Relaxed structures from a DFT study of Ir on Si's site in ZrSiO4 (I41/amd)

They can include metastable forms and reference structures, such as a clean host or a free molecule. Learned potentials proposed many of the starting structures, and made any amorphous part.

A periodic cell (IrO168Si41Zr42, atomic moments summing to 0.9 μB), relaxed in r2SCAN:
252
Lattice="-13.2452 0 5.988 -6.6226 -13.2452 0 3.3113 3.3113 14.9701" pbc="T T T"
O -4.533 -8.263 0.308
Si -3.309 -4.966 0.748
O -6.627 -10.34 0.848
O -6.627 -12.828 0.856
O -9.879 -12.801 1.834
O -3.318 -6.189 1.818
O -3.303 -3.745 1.82
Ir -6.631 -11.577 2.244
Si -6.62 -4.956 2.244
Zr -3.299 -1.647 2.248
O -7.833 -8.334 2.654
O -5.414 -8.333 2.654
O -5.392 -1.646 2.675
O -1.208 -1.598 2.659
O -12.036 -11.589 3.321
O -7.84 -4.962 3.316
O -5.4 -4.957 3.313
O -7.871 -11.606 3.64
Si -6.624 -8.303 3.744
Zr -9.931 -4.972 3.741
Zr -3.311 -4.965 3.738
Si -6.614 -1.653 3.745
Zr -9.973 -11.589 3.799
O -9.947 -9.499 4.183
O -9.921 -7.064 4.166
O -3.327 -7.06 4.162
O -9.922 -2.88 4.163
O -3.296 -2.87 4.165
O -3.326 -0.434 4.182
O -13.251 -9.507 4.818
O -13.245 -7.073 4.814
O -6.624 -7.055 4.79
O -6.619 -2.874 4.813
O -6.624 -0.435 4.819
O -6.626 -9.481 4.867
O 0.001 -0.458 4.876
Si -9.937 -8.275 5.248
Zr -13.244 -4.993 5.239
Zr -6.624 -4.967 5.231
Si -9.929 -1.657 5.232
Si -3.312 -1.658 5.247
Zr -13.271 -11.593 5.25
Zr -6.627 -11.592 5.386
O -17.765 -11.59 5.606
O -15.345 -11.591 5.69
O -11.188 -11.586 5.688
O -11.154 -4.973 5.663
O -8.716 -4.965 5.663
O -4.533 -4.959 5.655
O -2.092 -4.962 5.655
O -8.75 -11.583 5.766
O -15.342 -8.294 6.313
O -11.159 -8.272 6.317
O -8.722 -8.275 6.325
O -4.53 -8.278 6.317
O -11.152 -1.669 6.298
O -4.535 -1.66 6.315
O -2.097 -1.654 6.324
O -8.717 -1.642 6.313
Si -16.593 -11.59 6.734
Zr -13.249 -8.286 6.74
Zr -6.628 -8.269 6.738
Si -9.935 -4.963 6.736
Si -3.312 -4.961 6.725
Zr -13.241 -1.689 6.688
Zr -6.625 -1.658 6.739
Si -9.987 -11.583 6.784
O -6.629 -6.183 7.147
O -13.25 -10.372 7.171
O -6.629 -10.359 7.221
O -13.249 -6.198 7.16
O -13.243 -3.759 7.163
O -6.633 -3.745 7.154
O -6.627 0.434 7.171
O -0.004 0.427 7.223
O -16.624 -10.379 7.821
O -9.985 -10.361 7.849
O -9.937 -6.18 7.811
O -3.31 -6.181 7.792
O -9.941 -3.74 7.805
O -3.314 -3.743 7.8
O -9.997 0.446 7.822
O -3.362 0.439 7.847
Si -13.246 -11.592 8.241
Zr -16.567 -8.284 8.23
Zr -9.939 -8.27 8.246
Zr -3.31 -8.276 8.221
Si -13.246 -4.979 8.232
Si -6.63 -4.965 8.223
Zr -9.941 -1.647 8.233
Zr -3.315 -1.649 8.241
Si -0.002 1.657 8.28
O -12.034 -1.597 8.645
O -14.475 -8.287 8.66
O -12.033 -8.276 8.662
O -7.848 -8.269 8.661
O -5.404 -8.27 8.657
O -5.41 -1.658 8.658
O -1.22 -1.661 8.663
O -7.85 -1.65 8.659
O -14.467 -11.59 9.308
O -12.034 -11.588 9.322
O -14.467 -4.978 9.3
O -12.026 -4.976 9.303
O -7.848 -4.964 9.297
O -5.408 -4.967 9.288
O -1.229 1.656 9.335
O 1.23 1.657 9.325
O -18.632 -11.605 9.624
Si -13.254 -8.28 9.732
Si -6.625 -8.276 9.729
Zr -9.936 -4.962 9.729
Zr -3.311 -4.951 9.701
Si -6.629 -1.652 9.73
Si 0.002 -1.656 9.732
Si -13.243 -1.631 9.736
Zr -16.53 -11.591 9.783
Zr -9.941 -11.581 9.755
O -3.311 -7.045 10.123
O -3.314 -2.859 10.142
O -16.548 -9.499 10.165
O -9.932 -9.489 10.171
O -9.936 -7.051 10.16
O -9.948 -2.871 10.153
O -9.919 -0.436 10.168
O -3.311 -0.426 10.165
O -13.247 -9.498 10.807
O -6.63 -9.497 10.801
O -13.252 -7.059 10.8
O -6.631 -7.054 10.798
O -13.244 -2.881 10.778
O -6.631 -2.872 10.8
O -6.624 -0.434 10.804
O 0 -0.438 10.805
Si -16.559 -8.275 11.229
Si -9.935 -8.267 11.236
Si -3.315 -8.272 11.177
Zr -13.244 -4.967 11.22
Zr -6.625 -4.964 11.214
Si -9.933 -1.658 11.235
Si -3.31 -1.65 11.227
Zr -6.607 1.656 11.233
Zr 0.004 1.655 11.237
O -8.716 -4.962 11.646
O -4.534 -4.914 11.608
O -2.087 -4.914 11.609
O -17.748 -11.595 11.749
O -15.308 -11.595 11.668
O -11.154 -4.965 11.651
O -4.524 1.664 11.664
O -2.087 1.663 11.666
O -4.543 -8.273 12.238
O -15.336 -8.271 12.297
O -11.155 -8.27 12.305
O -8.717 -8.269 12.31
O -11.147 -1.66 12.313
O -8.71 -1.664 12.303
O -2.089 -1.651 12.298
O -4.53 -1.649 12.298
Zr -13.243 -8.276 12.724
Zr -6.633 -8.275 12.721
Si -9.933 -4.968 12.722
Si -3.311 -4.915 12.673
Zr -13.244 -1.665 12.729
Zr -6.621 -1.657 12.724
Zr 0.003 -1.658 12.722
Si -3.304 1.667 12.735
Si -9.886 1.65 12.764
O -6.618 -10.373 13.143
O -13.238 -6.187 13.141
O -6.623 -6.181 13.135
O -13.24 -3.749 13.137
O -6.627 -3.746 13.143
O -13.23 -10.37 13.153
O -6.607 0.434 13.152
O -0.001 0.433 13.151
O -3.311 -6.153 13.69
O -16.505 -10.371 13.821
O -9.928 -10.361 13.806
O -9.93 -6.188 13.795
O -9.927 -3.753 13.798
O -3.31 -3.716 13.774
O -9.883 0.427 13.829
O -3.304 0.446 13.802
Zr -3.316 -8.277 14.074
Zr -9.933 -8.273 14.23
Si -13.238 -4.968 14.212
Si -6.624 -4.967 14.213
Zr -9.928 -1.668 14.229
Zr -3.308 -1.634 14.219
Si -6.605 1.655 14.223
Si 0.004 1.655 14.219
O -14.462 -8.274 14.64
O -12.023 -8.277 14.645
O -5.424 -8.278 14.589
O -7.834 -1.669 14.648
O -5.396 -1.657 14.646
O -1.217 -1.65 14.645
O -7.847 -8.276 14.672
O -12.022 -1.665 14.651
O -14.46 -4.964 15.276
O -12.02 -4.965 15.287
O -7.836 -4.984 15.295
O -5.401 -4.953 15.278
O 1.226 1.64 15.284
O -7.82 1.652 15.297
O -5.385 1.653 15.296
O -1.21 1.67 15.298
Si -13.244 -8.279 15.714
Si -6.598 -8.279 15.716
Zr -9.93 -4.973 15.716
Zr -3.312 -4.928 15.659
Si -6.614 -1.665 15.719
Zr -9.916 1.64 15.72
Zr -3.301 1.664 15.726
O -16.557 -9.505 16.123
O -9.943 -7.059 16.149
O -9.927 -2.892 16.144
O -3.309 -2.863 16.142
O -9.929 -0.459 16.143
O -3.306 -0.425 16.145
O -9.941 -9.496 16.152
O -13.239 -9.5 16.784
O -13.241 -7.056 16.783
O -6.563 -7.07 16.806
O -13.24 -2.875 16.792
O -6.61 -2.885 16.791
O -6.614 -0.446 16.791
Si -9.944 -8.277 17.221
Zr -13.241 -4.965 17.203
Zr -6.614 -4.977 17.216
Si -9.93 -1.674 17.217
Zr -6.609 1.65 17.208
O -11.148 -4.973 17.637
O -8.707 -4.983 17.643
O -11.149 1.603 17.617
O -8.702 1.603 17.611
O -4.52 1.656 17.641
O -15.331 -8.274 18.225
O -11.162 -8.278 18.296
O -11.15 -1.673 18.288
O -8.709 -1.677 18.287
Zr -13.246 -8.279 18.706
Si -9.931 -4.981 18.71
Si -9.925 1.603 18.677
O -13.246 -6.183 19.123
O -13.237 -3.746 19.132
O -6.62 2.869 19.124
O -9.926 2.843 19.691
O -9.925 0.402 19.772
Si -13.243 -4.968 20.2
O -12.023 -1.661 20.634

A periodic cell (IrO168Si41Zr42, charge +2, atomic moments summing to 0.9 μB), relaxed in r2SCAN:
252
Lattice="-13.2452 0 5.988 -6.6226 -13.2452 0 3.3113 3.3113 14.9701" pbc="T T T"
O -4.533 -8.234 0.31
Si -3.303 -4.958 0.749
O -6.24 -10.169 1.159
O -3.305 -6.177 1.822
O -3.29 -3.738 1.821
O -9.971 -12.811 1.91
Ir -6.83 -11.588 2.038
Si -6.614 -4.902 2.263
Zr -3.312 -1.663 2.271
O -7.819 -8.327 2.652
O -5.392 -8.18 2.68
O -5.396 -1.646 2.682
O -1.193 -1.607 2.658
O -7.837 -4.94 3.322
O -5.393 -4.939 3.323
O -12.074 -11.588 3.358
O -5.511 -11.592 3.395
O -7.927 -11.594 3.488
Si -6.612 -8.267 3.748
Zr -9.927 -4.962 3.745
Zr -10.067 -11.589 3.826
Zr -3.302 -4.97 3.751
Si -6.62 -1.647 3.752
O -9.945 -9.498 4.199
O -9.922 -7.06 4.167
O -3.296 -7.059 4.168
O -9.917 -2.873 4.16
O -3.289 -2.872 4.173
O -3.318 -0.435 4.206
O -13.249 -9.519 4.819
O -6.611 -9.501 4.811
O -13.25 -7.084 4.814
O -6.651 -7.052 4.82
O -6.624 -2.868 4.82
O -6.623 -0.429 4.826
O 0.016 -0.434 4.818
Zr -13.241 -5.025 5.223
Zr -6.62 -4.957 5.248
Si -9.926 -1.658 5.236
Zr -13.279 -11.601 5.273
Zr -6.631 -11.593 5.334
Si -9.938 -8.269 5.255
Si -3.306 -1.665 5.263
O -17.765 -11.589 5.619
O -15.348 -11.592 5.669
O -11.187 -11.59 5.712
O -8.742 -11.586 5.706
O -11.156 -4.973 5.667
O -8.715 -4.967 5.664
O -4.526 -4.966 5.666
O -2.085 -4.967 5.668
O -15.343 -8.296 6.316
O -11.16 -8.271 6.322
O -8.718 -8.278 6.321
O -4.534 -8.276 6.305
O -11.155 -1.699 6.3
O -4.531 -1.67 6.328
O -2.087 -1.656 6.333
O -8.717 -1.644 6.319
Si -16.566 -11.591 6.735
Zr -13.249 -8.305 6.744
Zr -6.63 -8.266 6.73
Si -9.933 -4.972 6.738
Si -3.306 -4.967 6.739
Zr -13.231 -1.833 6.721
Zr -6.62 -1.662 6.746
Si -9.954 -11.59 6.778
O -12.867 0.24 7.143
O -13.259 -10.384 7.177
O -6.623 -10.37 7.185
O -13.246 -6.231 7.164
O -6.619 -6.185 7.163
O -13.251 -3.821 7.164
O -6.625 -3.748 7.162
O -6.636 0.427 7.177
O 0.003 0.434 7.186
O -16.609 -10.375 7.807
O -9.95 -10.367 7.839
O -9.932 -6.188 7.814
O -3.304 -6.189 7.809
O -9.93 -3.753 7.812
O -3.305 -3.751 7.818
O -9.984 0.439 7.809
O -3.326 0.433 7.837
Zr -16.554 -8.26 8.233
Zr -9.947 -8.273 8.24
Zr -3.313 -8.279 8.214
Si -6.62 -4.966 8.236
Zr -9.929 -1.675 8.238
Zr -3.309 -1.658 8.248
Si -13.247 -11.602 8.25
Si -13.24 -5.033 8.253
Si -0.001 1.654 8.261
O -7.855 -8.277 8.644
O -5.407 -8.277 8.637
O -14.472 -8.296 8.666
O -12.033 -8.293 8.666
O -12.013 -1.752 8.672
O -7.844 -1.656 8.667
O -5.404 -1.658 8.667
O -1.214 -1.657 8.668
O -14.478 -11.597 9.31
O -12.033 -11.597 9.325
O -14.46 -4.993 9.315
O -12.019 -4.993 9.315
O -7.837 -4.965 9.31
O -5.4 -4.962 9.308
O -1.221 1.651 9.325
O 1.224 1.651 9.321
Zr -16.531 -11.592 9.73
Si -13.252 -8.291 9.739
Si -6.63 -8.278 9.695
Zr -9.925 -4.965 9.735
Zr -3.304 -4.955 9.725
Si -13.231 -1.668 9.744
Si -6.623 -1.653 9.738
Si 0.008 -1.657 9.736
Zr -3.313 1.658 9.749
O -16.577 -9.503 10.146
O -3.357 -7.053 10.145
O -9.938 -9.494 10.171
O -9.938 -7.056 10.162
O -9.915 -2.88 10.163
O -3.307 -2.869 10.163
O -9.951 -0.437 10.151
O -3.305 -0.428 10.167
O -13.247 -9.507 10.813
O -6.637 -9.493 10.779
O -13.246 -7.07 10.811
O -6.636 -7.062 10.777
O -13.269 -2.884 10.816
O -6.619 -2.872 10.814
O -6.624 -0.436 10.813
O 0.009 -0.437 10.814
Si -16.558 -8.282 11.222
Si -9.963 -8.272 11.23
Si -3.356 -8.28 11.188
Zr -13.238 -4.977 11.239
Zr -6.609 -4.951 11.222
Si -9.932 -1.657 11.231
Si -3.306 -1.648 11.233
Zr 0.016 1.642 11.232
Zr -6.613 1.651 11.245
O -17.771 -11.592 11.642
O -15.335 -11.592 11.647
O -4.523 -4.953 11.645
O 2.102 1.64 11.649
O -11.14 -4.971 11.659
O -8.693 -4.984 11.662
O -2.083 -4.959 11.65
O -4.517 1.674 11.666
O -2.071 1.685 11.668
O -15.341 -8.292 12.298
O -11.154 -8.272 12.325
O -8.733 -8.269 12.308
O -4.539 -8.279 12.338
O -11.152 -1.663 12.303
O -8.711 -1.649 12.302
O -4.524 -1.638 12.308
O -2.086 -1.639 12.307
Zr -6.693 -8.275 12.614
Zr -13.249 -8.283 12.724
Si -9.918 -4.97 12.726
Si -3.305 -4.948 12.714
Zr -13.242 -1.672 12.737
Zr -6.621 -1.659 12.733
Zr 0.008 -1.651 12.732
Si -9.929 1.652 12.722
Si -3.294 1.687 12.73
O -13.239 -10.371 13.156
O -6.548 -10.329 13.158
O -13.239 -6.194 13.154
O -6.549 -6.223 13.154
O -13.236 -3.754 13.156
O -6.609 -3.768 13.153
O -6.613 0.435 13.155
O 0.013 0.462 13.157
O -16.556 -10.374 13.794
O -9.901 -10.338 13.804
O -9.902 -6.194 13.801
O -3.306 -6.181 13.778
O -9.918 -3.754 13.802
O -3.312 -3.719 13.787
O -9.932 0.434 13.796
O -3.297 0.47 13.804
Zr -3.194 -8.28 14.054
Zr -9.926 -8.264 14.241
Si -13.234 -4.975 14.226
Si -6.6 -4.992 14.222
Zr -9.927 -1.66 14.219
Zr -3.305 -1.597 14.206
Si -6.61 1.655 14.227
Si 0.024 1.686 14.227
O -14.459 -8.281 14.648
O -7.569 -8.275 14.608
O -7.833 -1.665 14.646
O -5.391 -1.65 14.647
O -1.216 -1.642 14.65
O -11.999 -8.277 14.655
O -12.018 -1.658 14.652
O -4.946 -8.276 15.302
O -14.454 -4.972 15.299
O -12.011 -4.976 15.294
O -7.819 -4.992 15.297
O -5.379 -4.992 15.3
O -7.831 1.655 15.299
O -5.387 1.667 15.296
O -1.196 1.69 15.3
O 1.246 1.685 15.304
Si -13.235 -8.279 15.713
Zr -9.92 -4.955 15.718
Zr -3.3 -4.788 15.697
Si -6.613 -1.657 15.718
Zr -9.923 1.64 15.713
Zr -3.296 1.677 15.725
Si -6.517 -8.277 15.832
O -16.602 -9.507 16.133
O -9.884 -9.475 16.137
O -9.886 -7.06 16.137
O -9.923 -2.881 16.142
O -3.316 -2.801 16.143
O -9.925 -0.443 16.142
O -3.3 -0.39 16.147
O -13.236 -9.498 16.787
O -13.237 -7.061 16.787
O -13.238 -2.874 16.798
O -6.6 -2.878 16.79
O -6.617 -0.438 16.79
O -6.66 -7.054 16.879
Si -9.941 -8.268 17.217
Zr -13.236 -4.962 17.213
Zr -6.627 -4.956 17.234
Si -9.926 -1.663 17.214
Zr -6.611 1.651 17.215
O -11.146 -4.993 17.635
O -8.71 -4.973 17.646
O -8.704 1.645 17.638
O -4.52 1.684 17.641
O -15.345 -8.28 18.218
O -11.169 -8.277 18.273
O -11.145 -1.669 18.287
O -8.707 -1.673 18.288
Zr -13.215 -8.278 18.677
Si -9.934 -4.992 18.713
Si -9.924 1.636 18.704
O -13.253 -6.192 19.137
O -13.227 -3.744 19.131
O -6.629 2.883 19.14
O -9.933 0.408 19.777
O -9.926 2.869 19.766
Si -13.24 -4.963 20.202
O -12.018 -1.656 20.632

A periodic cell (IrO168Si41Zr42, charge -5), relaxed in r2SCAN:
252
Lattice="-13.2452 0 5.988 -6.6226 -13.2452 0 3.3113 3.3113 14.9701" pbc="T T T"
O -4.504 -8.254 0.304
Si -3.325 -4.964 0.74
O -6.608 -10.331 1.039
Ir -7.109 -12.18 1.665
O -3.304 -6.192 1.794
O -3.375 -3.763 1.821
O -10.093 -12.85 1.867
Si -6.612 -4.996 2.234
Zr -3.142 -1.646 2.33
O -1.068 -0.698 2.391
O -5.392 -1.637 2.642
O -7.839 -8.289 2.672
O -5.383 -8.263 2.667
O -7.838 -4.963 3.306
O -5.404 -5.016 3.319
O -12.041 -11.554 3.365
O -1.609 -2.605 3.355
O -7.94 -11.421 3.499
Si -6.609 -8.289 3.728
Zr -9.926 -4.973 3.733
Zr -3.274 -4.878 3.729
Si -6.585 -1.658 3.736
Zr -9.875 -11.61 3.787
O -9.985 -9.481 4.176
O -9.92 -7.043 4.173
O -3.29 -7.014 4.164
O -9.937 -2.871 4.158
O -3.299 -0.476 4.23
O -3.789 -2.937 4.311
O -13.237 -9.469 4.818
O -6.57 -9.462 4.841
O -6.636 -7.054 4.797
O -13.232 -7.028 4.804
O -6.633 -2.872 4.82
O -0.147 -0.52 4.823
O -6.616 -0.437 4.815
Zr -6.626 -11.627 5.079
Zr -13.232 -11.58 5.236
Si -9.935 -8.267 5.236
Zr -6.604 -4.975 5.223
Si -9.93 -1.645 5.227
Zr -13.249 -4.904 5.261
Si -3.401 -1.708 5.273
O -17.717 -11.565 5.593
O -15.31 -11.573 5.675
O -11.176 -11.59 5.716
O -4.545 -5.055 5.694
O -8.706 -4.953 5.659
O -11.143 -4.949 5.656
O -2.089 -4.878 5.655
O -8.72 -11.592 5.758
O -15.314 -8.264 6.295
O -11.145 -8.253 6.321
O -8.716 -8.281 6.311
O -4.494 -8.242 6.318
O -2.153 -1.776 6.322
O -8.723 -1.657 6.304
O -11.153 -1.611 6.288
O -4.57 -1.559 6.401
Si -16.562 -11.574 6.729
Zr -13.235 -8.258 6.734
Zr -6.603 -8.305 6.711
Si -3.309 -4.958 6.725
Si -9.927 -4.947 6.729
Zr -13.258 -1.394 6.669
Si -9.949 -11.585 6.773
Zr -6.66 -1.642 6.752
O -13.204 -6.183 7.141
O -13.307 -3.749 7.137
O -13.233 -10.351 7.169
O -6.617 -10.345 7.176
O -6.643 -6.194 7.153
O -6.615 -3.746 7.156
O -6.641 0.446 7.171
O 0.004 0.411 7.155
O -9.961 -10.356 7.842
O -16.561 -10.345 7.788
O -9.923 -6.17 7.801
O -3.245 -6.175 7.796
O -3.359 -3.751 7.813
O -9.933 -3.73 7.802
O -9.944 0.437 7.784
O -3.324 0.448 7.856
Si -13.258 -11.575 8.241
Zr -16.557 -8.264 8.235
Zr -9.915 -8.267 8.231
Zr -3.271 -8.269 8.215
Si -13.251 -4.955 8.215
Si -6.627 -4.972 8.216
Zr -10.055 -1.629 8.242
Zr -3.332 -1.642 8.24
Si 0.006 1.647 8.193
O -7.829 -8.272 8.643
O -5.373 -8.264 8.65
O -12.13 -1.742 8.641
O -14.445 -8.259 8.657
O -12.005 -8.259 8.665
O -7.89 -1.659 8.659
O -5.436 -1.653 8.685
O -1.238 -1.657 8.654
O -14.46 -11.572 9.315
O -12.021 -11.584 9.304
O -14.432 -5.153 9.312
O -7.846 -4.952 9.291
O -5.403 -4.981 9.283
O -12.012 -4.943 9.281
O -1.21 1.649 9.291
O 1.232 1.649 9.276
O -18.606 -11.671 9.425
Si -13.492 -1.708 9.639
Zr -16.706 -11.574 9.739
Zr -9.928 -11.576 9.741
Si -13.229 -8.255 9.733
Si -6.603 -8.276 9.709
Zr -3.303 -4.957 9.702
Zr -9.943 -4.947 9.722
Si -0.006 -1.65 9.705
Si -6.673 -1.649 9.729
O -3.269 -7.041 10.112
O -3.324 -2.859 10.146
O -9.955 -0.448 10.146
O -16.545 -9.458 10.154
O -9.904 -9.48 10.163
O -9.902 -7.046 10.152
O -9.958 -2.88 10.171
O -3.319 -0.422 10.165
O -13.223 -9.485 10.797
O -6.622 -9.507 10.762
O -13.196 -7.055 10.821
O -6.632 -7.045 10.764
O -6.651 -2.869 10.8
O -6.647 -0.432 10.805
O -0.001 -0.432 10.78
O -13.027 -2.87 10.866
Zr -13.268 -11.576 11.203
Si -9.91 -8.26 11.234
Si -3.271 -8.266 11.188
Si -16.53 -8.236 11.217
Zr -6.627 -4.96 11.208
Zr -13.227 -4.907 11.213
Si -9.948 -1.648 11.228
Si -3.318 -1.645 11.226
Zr 0.018 1.666 11.202
O -8.716 -4.936 11.634
O -4.524 -4.928 11.605
O -2.078 -4.905 11.599
O -4.523 1.671 11.649
O 2.116 1.667 11.604
O -17.77 -11.578 11.727
O -15.308 -11.588 11.676
O -11.14 -5.005 11.656
O -2.082 1.665 11.652
O -4.528 -8.273 12.18
O -15.304 -8.258 12.29
O -11.122 -8.267 12.298
O -8.69 -8.263 12.305
O -8.712 -1.653 12.29
O -11.128 -1.604 12.338
O -4.543 -1.642 12.286
O -2.088 -1.644 12.279
Si -16.528 -11.582 12.734
Zr -13.187 -8.261 12.722
Zr -6.598 -8.259 12.719
Si -9.919 -4.972 12.723
Si -3.298 -4.899 12.674
Zr -13.257 -1.651 12.655
Zr -6.627 -1.643 12.721
Zr 0.002 -1.646 12.706
Si -3.305 1.661 12.726
O -13.213 -10.359 13.146
O -6.568 -10.387 13.127
O -13.235 -6.175 13.145
O -6.689 -6.125 13.073
O -6.612 -3.718 13.146
O -6.603 0.442 13.146
O 0.01 0.431 13.109
O -13.227 -3.737 13.165
O -3.26 -6.121 13.699
O -3.311 -3.684 13.734
O -16.509 -10.358 13.801
O -9.914 -10.362 13.794
O -9.886 -6.186 13.801
O -9.932 -3.746 13.788
O -9.884 0.448 13.819
O -3.319 0.43 13.781
Zr -3.31 -8.211 14.216
Si -13.227 -4.96 14.215
Si -6.623 -4.958 14.2
Zr -3.314 -1.661 14.235
Zr -9.943 -1.644 14.218
Si 0.001 1.638 14.208
Si -6.585 1.665 14.213
Zr -9.774 -8.288 14.263
O -5.435 -8.003 14.394
O -14.411 -8.269 14.634
O -11.959 -8.259 14.637
O -12.017 -1.657 14.649
O -7.844 -1.657 14.646
O -1.22 -1.652 14.62
O -5.409 -1.643 14.639
O -7.717 -8.355 14.691
O -1.243 1.621 15.227
O -14.447 -4.953 15.282
O -12.005 -4.967 15.288
O -7.838 -4.955 15.279
O -5.402 -4.974 15.258
O 1.213 1.581 15.276
O -7.808 1.662 15.282
O -5.37 1.653 15.289
Si -13.181 -8.269 15.7
Zr -3.293 -5.093 15.689
Zr -9.908 -4.965 15.719
Si -6.621 -1.667 15.718
Zr -9.913 1.668 15.699
Zr -3.248 1.656 15.737
Si -6.278 -8.363 15.777
O -16.509 -9.485 16.097
O -9.928 -2.871 16.14
O -3.32 -2.884 16.12
O -9.923 -0.433 16.141
O -3.3 -0.444 16.148
O -9.917 -9.488 16.155
O -9.884 -7.05 16.152
O -13.191 -9.496 16.764
O -6.563 -7.067 16.78
O -13.201 -7.041 16.765
O -13.239 -2.868 16.773
O -6.615 -2.886 16.784
O -6.617 -0.439 16.783
Si -9.902 -8.27 17.23
Zr -13.227 -4.96 17.201
Zr -6.591 -5.034 17.202
Si -9.927 -1.651 17.215
Zr -6.587 1.663 17.198
O -11.134 -4.953 17.634
O -8.702 -4.948 17.631
O -4.514 1.647 17.648
O -8.689 1.667 17.599
O -15.266 -8.268 18.192
O -11.15 -8.262 18.275
O -8.703 -1.65 18.276
O -11.154 -1.648 18.274
Zr -13.234 -8.27 18.705
Si -9.914 -4.941 18.712
Si -9.911 1.67 18.673
O -13.22 -6.162 19.11
O -13.228 -3.737 19.119
O -6.595 2.875 19.111
O -9.919 0.447 19.721
O -9.907 2.921 19.696
Si -13.225 -4.953 20.198
O -12.041 -1.651 20.618
